Simulation summary

According to vdW-DF-cx+SOC, rhombohedral Mn2GaB6 (R-3m) (keeping the Al2GaB6 lattice) has a magnetic moment of 0.6 Bohr magnetons per atom.

At the PET-OMat-S (machine-learned potential) level, RuCo2NiSi8 (P4/mmm) (+3% biaxial strain in the (001) plane) shows an E_strain of 14.11 meV/atom and a direction-averaged in-plane stress σ_ip (positive for tension) of 5.229 GPa.

At the PET-OMAD-S+D3(BJ) (machine-learned potential) level, rhombohedral MgIn2SnO6 (R3) (ε_[1-100] = +0.5%, uniaxial) shows an atomic volume of 12 Å³ per atom.

At the PBEsol level, tetragonal MgGeP2 (I-42d) shows a lowest zone-center optical phonon frequency (negative if imaginary) of 99.46 1/cm.

At the MACE-MPA-0 (machine-learned potential) level, rhombohedral Cs2SnS2O8 (R-3m) shows an arithmetic mean of the Voigt and Reuss shear moduli of 9.57 GPa, an E_Hill of 25.47 GPa, a stiffness matrix element C11 of 53.55 GPa, a stiffness matrix element C12 of 30.61 GPa, a stiffness matrix element C13 of 12.42 GPa and a stiffness matrix element C33 of 28.48 GPa.

According to PBEsol, CsRbThSnS4 (P2/m) has an atomic volume of 30 Å³ per atom.

At the r2SCAN+D4 level, monoclinic In3AsS3 (Cm) shows a conduction-band effective mass of 0.14 mₑ.

According to LDA, rhombohedral TaS2 (R-3m) (ε_[1-100] = -2.4%, uniaxial) (remark: without LO-TO splitting) has a top zone-centre optical mode of 386 1/cm. In experiments on unstrained TaS2 (2H, P63/mmc), the highest zone-centre phonon is 404 cm⁻¹ (single crystal, 300 K, Raman spectroscopy).